DFT results

Formula; Space group; Case; Functional; Remark; Result; expt.
Cu3AsSe4; I-42m; +1.6% uniaxial strain along [001], other dimensions held; DFT-PBEsol; -; "N(E) within ~0.2 eV of EF 0.356 states/eV per atom; E_strained − E_unstrained 1.536 meV per atom; stress along the uniaxial loading direction (positive for tension) 1.426 GPa"; -
WNb3S8; No. 166; -; PBEsol+DMFT; -; "maximum PM-phase persistent d-shell moment 0.173 μ_B; max. d-shell μ_inst 1.680 μ_B; quasiparticle mass renormalisation 1.078"; -
Fe2Nb; No. 139; -; DFT-r2SCAN; -; E_f 0.02 eV/atom; Fe2Nb (P63/mmc): formation enthalpy = -11.1 kcal/mol (298 K)
zinc-blende CoN; -; ε_[110] = -4.5%, uniaxial; DFT-r2SCAN; -; "N(E) within ~0.2 eV of EF 0.699 states/eV per atom; mean carrier speed at the Fermi energy 4.939 10⁵ m/s; E_strained − E_unstrained 10.41 meV per atom; stress along the uniaxial loading direction (positive for tension) -7.993 GPa"; -
TiCaF6; No. 225; -; DFT-HSE06; -; lowest q = 0 optical phonon frequency ν_opt (minus sign if imaginary) 26.81 1/cm; -
Al2BAs3; No. 156; +2% biaxial strain parallel to (0001); PBEsol+D3; -; volume per atom 20.2 Å^3/atom; -
Mg3ZnO4; Cmmm; -1% biaxial strain in the (001) plane; evGW@r2SCAN; -; calculated Eg 7.10 eV; -
Lu2C3N6; No. 167; -; SevenNet-l3i5 (machine-learned potential); without LO-TO splitting; highest optical phonon frequency at Γ 2292 1/cm; highest zone-centre phonon = 2080 cm⁻¹ (infrared)
Al2BaC2; No. 164; -; PET-MAD-S 1.6 (machine-learned potential); -; K0 106 GPa; -
Zn3Cd2MgS6; No. 8; -; DFT-HSE06; -; "crystal density 3.978 g cm⁻³; average nearest-neighbour interatomic distance 2.389 Å; unit-cell parameter a 13.25 Å; b 3.966 Å; length of lattice vector c 11.23 Å; β (conventional cell) 115.5 °"; -
Li2TiF6; P-31m; -; mBEEF; -; E_f -3.49 eV/atom; -
Pt5PdCo2; No. 139; -; DFT-HSE06; -; calculated Eg 0.00 eV; -
CuTl2SbS4; No. 121; -; PET-OMAD-S (machine-learned potential); -; lowest q = 0 optical phonon frequency ν_opt (minus sign if imaginary) 10.79 1/cm; -
ZnInCd3; Cm; -; DFT-PBEsol; -; Cd-site bond distance averaged over the first neighbor shell 2.882 Å; -
PdPtAl2; No. 123; -; DFT-PBEsol; -; "N(E) within ~0.2 eV of EF 0.332 states/eV per atom; mean carrier speed at the Fermi energy 9.272 10⁵ m/s; shear modulus (VRH average) 44.10 GPa; Young's modulus E in the Hill approximation 122.6 GPa; elastic stiffness constant C11 202.3 GPa; elastic stiffness constant C12 180.2 GPa"; -
CsAgAsCl6; C2; +1% uniaxial strain along [001]; DFT-r2SCAN; doubtful: the average over energy may be far from the value at the Fermi level itself, and can even change the other way; N(E) within ~0.2 eV of EF 0.583 states/eV per atom; -